When RaSO4 (Pnma) is measured, the formation enthalpy is -352 kcal/mol, or -2.54 eV/atom (298 K). r2SCAN predicts that RaSO4 in Pnma has a heat of formation of -2.4 eV/atom. r2SCAN+U gives monoclinic GeO₅RbU in C2/c a heat of formation of -2.7 eV/atom. r2SCAN+rVV10 predicts that monoclinic CrNiTe₄ in P2/m has a heat of formation of -0.3 eV/atom. r2SCAN gives monoclinic Ga₆Mg₂Ni in C2/m a heat of formation of -0.1 eV/atom. r2SCAN gives orthorhombic InPd₅Sr₁₂ in Immm a heat of formation of -0.4 eV/atom. r2SCAN gives cubic Fe₄P₁₂Sn in Im3̄ a heat of formation of -0.2 eV/atom. r2SCAN predicts that NbMn3Pt12 in P4/mmm has a heat of formation of -0.6 eV/atom. Experimentally, Al3La (P63/mmc) has a formation enthalpy of -176 kJ/mol (powder, direct calorimetry). r2SCAN gives Ni3Sn-type Al₃La a heat of formation of -0.5 eV/atom.